First-principles data

* rhombohedral Ag3 As2 K3 (space group R$\bar{3}$m, no. 166): r2SCAN+rVV10 volume per atom 26.8 Å³/atom [experimental value: volume = 27.64 Å³/atom (diffraction)]